Computed values

crystal	symmetry	case	theory	remark	calculated band gap [eV]	lab value
Sn<sub>2</sub>O<sub>3</sub>	P2<sub>1</sub>/c	ε<sub>biax</sub> = -2.25% in the (001) plane	RS-DDH	-	2.35	-
HfNbBN	R3m	on the lattice of HfNbCN	GAM	-	0.00	-
V2O3	Immm	-	DFT-r2SCAN	-	0.00	V2O3 (monoclinic, antiferromagnetic insulator, C2/c): band gap = 0.75 eV (single crystal, optical conductivity)
TiRuRhSn	F-43m	-	DFT-HSE06	-	0.00	-
Na<sub>3</sub>AlAsP	C2/m	-	DFT (LDA)	-	1.23	-
TiTaMnNi	F-43m	ε<sub>biax</sub> = -0.5% in the (001) plane	DFT-PBEsol	-	0.00	-
TaTi<sub>3</sub>Au<sub>2</sub>	Amm2	-	HISS	-	0.00	-
Sn3PO4F3	P1	on the lattice of Ge3PO4F3	DFT-PBEsol	-	3.51	Sn3PO4F3 (R3): optical gap = 4.31 eV (at room temperature, by diffuse reflectance, on a powder)
SnSi<sub>2</sub>	Imma	-2.25% biaxial strain parallel to (001), zero out-of-plane strain	DFT-HSE06	-	0.00	-
ordered AlSb<sub>0.25</sub>As<sub>0.75</sub>	P2<sub>1</sub>	-	DFT (LDA)	doubtful: the gap is so narrow that the bands may be crossed or inverted	0.08	-
full-Heusler Ba<sub>2</sub>AuSb	-	-	rSCAN	-	0.83	-
Pt<sub>3</sub>Se<sub>4</sub>Te<sub>2</sub>	P3m1	+1.6% [11-20] uniaxial strain	DFT (LDA)	-	0.00	-
ordered MgS<sub>0.2</sub>Se<sub>0.8</sub>	Immm	+3.6% [010] uniaxial strain	B1WC	-	2.70	-
RbKLi2Se2	P4mm	-1.5% biaxial strain in the (110) plane	DFT-PBEsol	-	2.50	-
ScAgSeTe	R-3m	on the lattice of YAgSeTe	DFT-HSE06	-	1.70	-
Ta<sub>2</sub>CN	P-3m1	-	DFT-r2SCAN	-	0.00	-